{"compound": "trigonal In2AlNSb2", "space_group": "P3m1, #156", "method": "r²SCAN", "volume [Å³ per atom]": 26.0}
{"compound": "rhombohedral CuAlSn2O6", "space_group": "R3, #146", "system": "at 8 GPa", "method": "HSEsol", "volume [Å³ per atom]": 10.2}
{"compound": "R-Nb2O5", "space_group": "C2/m", "method": "HSE06", "volume [Å³ per atom]": 13.9, "measured": "volume = 14.64 Å³/atom (diffraction)"}
{"compound": "orthorhombic LaLu3Se4F4", "space_group": "Imm2, #44", "method": "SevenNet-0 (machine-learned potential)", "volume [Å³ per atom]": 18.5}
{"compound": "triclinic ordered PbHg2Se1.5S1.5", "space_group": "P1, #1", "method": "HSE06", "remark": "doubtful: it relaxed to a cell whose proportions differ from the given one's by over 8%", "volume [Å³ per atom]": 30.5}
{"compound": "β-nickel monoaluminide", "method": "WC", "volume [Å³ per atom]": 11.9, "measured": "volume = 11.96 Å³/atom (diffraction)"}
{"compound": "orthorhombic Sr2YScAg4Zn2", "space_group": "C222, #21", "method": "r2SCAN+rVV10", "volume [Å³ per atom]": 24.1}
{"compound": "rhombohedral ordered In0.8Al0.2As0.2Sb0.8", "space_group": "R3m, #160", "method": "GGA-PBEsol", "volume [Å³ per atom]": 32.2}
{"compound": "tetragonal TiZn", "space_group": "P4/mmm, #123", "method": "WC", "volume [Å³ per atom]": 14.7}
{"compound": "rhombohedral Sb3Se2", "space_group": "R-3m, #166", "system": "-3.6% biaxial strain in the (0001) plane", "method": "GAM", "remark": "doubtful: it relaxed to a cell whose proportions differ from the given one's by over 8%", "volume [Å³ per atom]": 32.6}
{"compound": "rhombohedral HfTi2C2", "space_group": "R-3m, #166", "method": "r²SCAN", "volume [Å³ per atom]": 13.1}
{"compound": "CaAg2SiSe4", "space_group": "I222", "method": "GGA-PBEsol", "volume [Å³ per atom]": 23.3}
{"compound": "monoclinic ordered Hf0.25Zr0.25Ti0.5NiGe", "space_group": "Pm, #6", "method": "vdW-DF3-opt2", "volume [Å³ per atom]": 15.7}
{"compound": "rhombohedral NaLi2BiI6", "space_group": "R3, #146", "system": "+3% biaxial strain in the (0001) plane", "method": "AM05", "volume [Å³ per atom]": 37.3}
{"compound": "rhombohedral Cd2BiSbO6", "space_group": "R-3, #148", "method": "SevenNet-0 (machine-learned potential)", "volume [Å³ per atom]": 14.8}
{"compound": "hexagonal yttrium disilicide", "space_group": "P6/mmm, #191", "method": "LDA", "volume [Å³ per atom]": 18.1, "measured": "volume = 17.53 Å³/atom (diffraction)"}
{"compound": "In2AlGaTe2Se2", "space_group": "P1", "method": "PET-MAD-S 1.6 (machine-learned potential)", "volume [Å³ per atom]": 30.1}
{"compound": "rhombohedral SrBaNH", "space_group": "R3m, #160", "method": "TPSS", "volume [Å³ per atom]": 21.8}
{"compound": "cubic Ca3GaO", "space_group": "Pm-3m, #221", "method": "GGA-PBEsol", "volume [Å³ per atom]": 21.2}
{"compound": "orthorhombic VNiIrPt", "space_group": "Pmmm, #47", "method": "AM05", "volume [Å³ per atom]": 13.0}
{"compound": "B3N2P", "space_group": "C222", "method": "LDA", "volume [Å³ per atom]": 7.6}
{"compound": "monoclinic SnPtS2Te2", "space_group": "P2/m, #10", "system": "-3.6% uniaxial strain along [100]", "method": "rVV10", "remark": "doubtful: it relaxed to a cell whose proportions differ from the given one's by over 8%", "volume [Å³ per atom]": 25.5}
{"compound": "rhombohedral Ga5N2As2Sb", "space_group": "R3m, #160", "system": "+2% biaxial strain in the (0001) plane", "method": "GGA-PBEsol", "volume [Å³ per atom]": 19.5}
{"compound": "CaAg2Se2", "space_group": "P-3m1", "method": "PET-MAD-S 1.6 (machine-learned potential)", "volume [Å³ per atom]": 23.3}
{"compound": "rhombohedral ordered Mg0.25Cd0.25Zn0.5S", "space_group": "R3m, #160", "system": "-3.6% uniaxial strain along [11-20]", "method": "SevenNet-l3i5 (machine-learned potential)", "volume [Å³ per atom]": 22.1}
{"compound": "Mg2Hg2Se3Te", "space_group": "P3m1", "system": "+2% biaxial strain in the (0001) plane", "method": "AM05", "volume [Å³ per atom]": 30.2}
{"compound": "rhombohedral Cs3PS3", "space_group": "R3m, #160", "system": "-0.75% uniaxial strain along [1-100]", "method": "r²SCAN", "volume [Å³ per atom]": 34.2}
{"compound": "cubic Zr6AgGa", "space_group": "Pm-3, #200", "method": "BLYP", "volume [Å³ per atom]": 22.1}
{"compound": "tetragonal HfIn2", "space_group": "P4/mmm, #123", "method": "HSE03", "volume [Å³ per atom]": 23.8}
{"compound": "Mg4RhAg", "space_group": "P4/mmm", "system": "at 1.5 GPa", "method": "MS-B86bl", "volume [Å³ per atom]": 17.9}
{"compound": "Zn8SeTe7", "space_group": "P-42m", "method": "PET-MAD-S 1.6 (machine-learned potential)", "volume [Å³ per atom]": 27.7}
{"compound": "anti-CdI2-type dititanium oxide", "space_group": "P-3m1, #164", "system": "-2% uniaxial strain along [1-100]", "method": "GGA-PBEsol", "volume [Å³ per atom]": 11.8}